Calculated properties

| Compound | Space group | System | experiment | Method | Result |
|---|---|---|---|---|---|
| Hg3CdSe2Te2 | R3m | - | - | r²SCAN | a-axis lattice constant 4.508 angstrom; lattice constant c 44.10 angstrom; D_calc 7.236 g/cc; average nearest-neighbor distance 2.719 angstrom |
| ZnBi2SnO6 | R3 | - | - | r²SCAN | me* 0.84 m0 |
| MgCdHgZnS4 | Pm | - | - | r²SCAN | cell volume per atom 23.3 Å^3/atom |
| Au2Al2SSe3 | C2 | - | - | GGA-PBEsol | total (electronic + ionic) dielectric constant 12.5 |
| HfSn2PtS8 | C2/m | +3% biaxial strain in the (100) plane | - | PET-OMAD-S (machine-learned potential) | cell volume per atom 22.7 Å^3/atom |
| Ti3Zn2Ga | P4/mmm | -0.75% biaxial strain in the (001) plane | - | GGA-PBEsol | cell volume per atom 14.8 Å^3/atom |
| AlB4N5 | I-4 | at 8 GPa | - | HSE06+BSE | BSE refractive index at 589 nm 2.143 |
| Cs3RbAu2P2 | Pm | - | - | WC | cell volume per atom 32.1 Å^3/atom |
| V2O2IBr3 | P1 | - | - | HISS | largest atomic spin magnetic moment 0.862 μ_B |
| LuPtP | P-6m2 | - | - | r²SCAN | ρ0λ within the basal plane 17.70 10⁻¹⁶ Ω m²; product of resistivity and electron mean free path along the c direction 14.21 10⁻¹⁶ Ω m² |
| InGaAs2 | Cm | +0.75% biaxial strain in the (001) plane | - | MACE-MPA-0 (machine-learned potential) | cell volume per atom 27.0 Å^3/atom |
| Ni3SnN | Pm-3m | +3% biaxial strain in the (111) plane, other dimensions held | - | LAK | mean density of states in a window of roughly ±0.2 eV centred on EF 0.664 states/eV per atom; energy relative to the unstrained structure 23.28 meV atom⁻¹; mean in-plane stress σ∥ (positive = tensile) 8.905 GPa |
| CsNaWCl6 | P312 | - | - | GGA-PBEsol | stiffness matrix element C44 5.91 GPa; Poisson's ratio (Hill) 0.373; polycrystalline longitudinal sound velocity 2.307 km s⁻¹; vt (polycrystal) 1.039 km s⁻¹; Debye temperature from elastic wave velocities 108.6 K |
| L12 Pt3In | - | - | volume 15.86 Å³/atom (diffraction) | HISS | cell volume per atom 15.9 Å^3/atom |
| ZnHfSiO5 | C2/c | - | - | GGA-PBEsol | heat of formation -2.71 eV/atom |
| Ga2Al2P3Sb | Cmm2 | - | - | HSE06 | D_calc 3.776 g/cc; average nearest-neighbor distance 2.422 angstrom; a-axis lattice constant 7.976 angstrom; lattice parameter b 7.984 angstrom; lattice constant c 5.637 angstrom; P–neighbour distance averaged over the 4 closest atoms 2.404 angstrom |